Formula; Symmetry; System; experiment; Theory; Remark; Result
In5K3Se8; #89; -; -; r²SCAN+rVV10 with independent particles and HSE06's gap, at long wavelengths; -; "zero-frequency birefringence at the independent-particle level 0.181; long-wavelength refractive index (IPA) 2.54"
IrTlCs2Br6; #186; -; -; DFT-HSE06; -; calculated band-gap energy 3.12 eV
Nb6Zr2C7; #212; -; -; DFT-r2SCAN; -; formation energy from the elements -0.79 eV/atom
AuNa4K; #123; -; -; DFT-r2SCAN; -; "energy width of the hyperbolic regime 0.00 eV; C* 12; color coordinate L* 84; a* 12; b* color value (+ yellow, − blue) -3; smallest eigenvalue of the plasma frequency tensor 4.14 eV"
Cs2HgF4; I4/mmm; -; -; DFT-r2SCAN; -; "theoretical density 5.75 g/cm3; formation energy with respect to competing phases -8 meV/atom; cohesive energy 3.17 eV/atom"
Cu2Pt2Ba; #139; -; -; DFT-r2SCAN; -; net magnetic moment μ 0.00 Bohr magnetons per atom
SnCdF6; #148; -; -; DFT-r2SCAN; without LO-TO splitting; top zone-centre optical mode 605 cm⁻¹
Pb2AuLa; #129; -; -; DFT-PBE; -; "theoretical density 10.94 g/cm3; formation energy with respect to competing phases 52 meV/atom; cohesive energy 3.80 eV/atom; D(E_F) 0.54 per eV per atom"
ThRh3B; Pm-3m; -; -; DFT-PBEsol; -; "phonon-limited resistivity along the most conductive direction at room temperature, including spin-orbit coupling 14.18 μΩ·cm; resistivity anisotropy ρ_max/ρ_min with SOC 1; Ziman resistivity ρ_e-ph at T = 77 K with spin-orbit coupling (SOC) 2.30 μΩ·cm; phonon-limited (1/ρ)(dρ/dT) at room temperature (with SOC) 0.376 % per K; Drude momentum relaxation time at room temperature including spin–orbit interaction 71.7 fs; unscreened plasma energy ħω_p (PBEsol, spin-orbit interaction included) 2.19 eV"
TaCuLi2S4; #111; -; -; DFT-r2SCAN; -; calculated band-gap energy 2.54 eV
CuCa2N2; #139; -; -; DFT-r2SCAN; -; formation energy from the elements -0.71 eV/atom
RhZr2; #180; -; -; DFT-PBEsol; -; spin polarization of the current (negative for minority spin) 0.0 %
PbTeO3; #160; -; -; a calculation of effective masses (r²SCAN on HSE06's structure, without spin-orbit coupling); -; "hole effective mass in the lightest direction 0.33 m_0; hole effective mass in the heaviest direction 0.59 m_0; separation ΔE between the top valence band and the next lower band at the hole band edge 1.92 eV; minimum CB to CB+1 separation ΔE_min around the CBM 0.34 eV; smallest energy separation to the next band among states near the valence band maximum 1.83 eV"
PtCdSi; Pnma; -; -; DFT-r2SCAN; -; "energy width of the hyperbolic regime 0.00 eV; C* 26; color coordinate L* 85; a* 4; b* color value (+ yellow, − blue) 26; smallest eigenvalue of the plasma frequency tensor 5.85 eV"
ordered Hg0.2Zn0.8Te; #44; temperature: 300, bands: hse06, carriers: electrons, doping: 19; -; strained cells' stresses (r²SCAN+rVV10); -; AMSET input longitudinal modulus 80 GPa
2H-WSe2; P63/mmc; -; density = 9.32 g/cm³, cohesive energy = 5.13 eV per atom (heats of formation); DFT-r2SCAN; -; "theoretical density 8.69 g/cm3; formation energy with respect to competing phases -613 meV/atom; cohesive energy 4.95 eV/atom"
LiScSn2; P4/mmm; -; -; DFT-r2SCAN; -; volume per atom 21.4 A^3/atom
Sc3Dy2S6; #12; -; -; DFT-r2SCAN; -; formation energy from the elements -2.28 eV/atom
CsSbSe2; P21/c; -; -; G₀W₀@r²SCAN (with r²SCAN's spin-orbit coupling added); -; "calculated direct QP gap (G₀W₀+SOC) 2.40 eV; calculated G₀W₀+SOC gap difference E_g(direct) − E_g(fundamental) 0.03 eV"
Mo5Zn2Mg2N9; #160; -; -; DFT-PBEsol; -; net magnetic moment μ 0.00 Bohr magnetons per atom
TiS2C2N2Cl2; #2; -; -; r²SCAN+rVV10; without LO-TO splitting; top zone-centre optical mode 2077 cm⁻¹
CuI; #12; -; "CuI (F-43m): electron mass = 0.33 m_e; CuI (γ, F-43m): hole mass = 1.4 m_e"; a calculation of effective masses (r²SCAN on HSE06+D3's structure, without spin-orbit coupling); -; "average hole effective mass 0.72 m_0; electron density-of-states effective mass 0.25 m_0; smallest principal value of the conduction-band effective mass tensor 0.23 m_0; m*_e along the heaviest axis 0.29 m_0; energy separation to the next conduction band at the CBM 0.59 eV; density of states effective mass of holes m_dh 1.08 m_0"
VNaB4; #191; -; -; phonons alone in r²SCAN, at 300 K; -; electron λ_mfp (300 K, r2SCAN) 38.1 nm
Ba2ZnTeO6; Fm-3m; -; Ba2ZnTeO6 (12-layer polytype, R-3m): band gap = 3.52 eV (powder, UV-visible absorption); G0W0 with the Wannier-Mott model (from r²SCAN); with the binding by the Wannier-Mott model; calculated optical band gap (G0W0-BSE) 3.07 eV